crystal  space group  system  lab value  functional  remark  computed Eg^dir [eV]
rock salt BaS  Fm-3m, no. 225  at a pressure of 0.5 GPa  BaS (NaCl structure, Fm-3m) at ambient pressure: smallest direct gap 3.94 eV (2 K, at X)  r2SCAN  -  2.590
cristobalite-like BPO4  -  at a pressure of 1.5 GPa  -  PBE0@PBE  -  10.61
BAs  F-43m, no. 216  constrained to the BP lattice  unstrained BAs (zinc blende, F-43m): smallest direct gap 4.12 eV (300 K, spectroscopic ellipsometry)  r2SCAN  -  3.680
AlBaGeH  P3m1, no. 156  uniaxial strain ∥ [0001]: -1.6%  -  PBE0@PBE  -  2.096
ZnCdSSe  R3m, no. 160  constrained to the HgZnSSe lattice  Cd0.5Zn0.5S0.5Se0.5 (wurtzite, P63mc): band gap 2.45 eV (film, 300 K, optical transmission)  r²SCAN+rVV10  -  1.057
rhombohedral GeSe  R3m  -  GeSe (orthorhombic layered, Pnma): smallest direct gap 1.21 eV (300 K, photoreflectance)  HSE06@PBE  doubtful: the step to a band edge, which was taken from another method's bands, may not hold here  0.305
HgMg2SSe2  I-4m2, no. 119  -  -  PBEsol+D3  -  1.274
hafnon (HfSiO4)  -  -  -  PBE0@PBE  -  8.638
antifluorite Li2S  Fm-3m  -  -  HSE06@PBE  -  5.401
sphalerite-type CdSe  -  at a pressure of 3 GPa  CdSe (sphalerite, F-43m) at ambient pressure: band gap 1.7 eV (300 K, direct)  PBE+D3  -  0.667
InScN2  P-4m2, no. 115  (001) in-plane biaxial strain of +2%  -  HSE06  -  3.034
zinc blende AlAs  F-43m, no. 216  at a pressure of 4 GPa  AlAs (F-43m) at ambient pressure: smallest direct gap 3.0 eV (300 K)  GW (G0W0 from PBE)  -  3.431
rock salt MgS  -  -  -  PBEsol  -  3.699
Cd2MgSe3  I-4m2, no. 119  -  -  HSE06@PBE  -  2.024
Ga2CdSe4  I-4, no. 82  constrained to the CdGa2S4 lattice  unstrained Ga2CdSe4 (thiogallate, I-4): smallest direct gap 2.32 eV (300 K, allowed transition, optical)  HSE06@PBE  -  2.433
rock-salt CaSe  Fm-3m  +2% biaxial strain in the (001) plane, other dimensions held  unstrained CaSe (NaCl type, Fm-3m): smallest direct gap 4.9 eV (single crystal, 2 K, direct gap at X point)  HSE06@PBE  -  4.135
wurtzite ZnO  -  at a pressure of 4 GPa  ZnO (P63mc) at ambient pressure: band gap 3.35 eV (300 K)  r2SCAN  -  1.263
cubic ZnSe  -  uniaxial strain ∥ [001]: -2%  unstrained ZnSe (cubic, F-43m): band gap 2.67 eV (300 K)  GW (G0W0 from PBE)  -  2.319
Al3PSb2  I-4m2, no. 119  -  -  PBE  -  0.853
Al2PAs  P-4m2, no. 115  -  -  HSE06  -  2.142
GaAl2As3  I-4m2  -  -  LAK  -  1.978
rock salt RbF  Fm-3m, no. 225  at a pressure of 3 GPa  RbF (Fm-3m) at ambient pressure: band gap 10.3 eV  LDA  -  6.249
Bi2Mg2Ca  P-3m1, no. 164  -  -  HSE06@PBE  -  1.174
LiBSiO4  I-4  at 15 GPa  -  PBEsol  -  7.715
low quartz (SiO2)  -  (0001) in-plane biaxial strain of +0.5%  unstrained SiO2 (P42/mnm): optical gap 8.75 eV (single crystal, 290 K, optical absorption threshold)  PBE  -  5.981
2H-SiC  P63mc, no. 186  at a pressure of 5 GPa  SiC (cubic, F-43m) at ambient pressure: smallest direct gap 6.0 eV (300 K)  GFN1-xTB (tight binding)  -  4.251
GaAlSb2  I-42d  -  -  PBEsol  -  0.728
InScYN3  P3m1, no. 156  -  -  GW (G0W0 from PBE)  -  2.873
half-Heusler FeVSb  -  at a pressure of 8 GPa  -  GW (G0W0 from PBE)  -  1.061
GaScN2  P3m1, no. 156  (0001) in-plane biaxial strain of +1.5%  -  HSE06  -  3.137
MgNaAs  P4/nmm, no. 129  -  -  LDA (VWN)  -  0.894
ScAlN2  R-3m  -1.6% biaxial strain in the (0001) plane  -  HSE06  -  3.883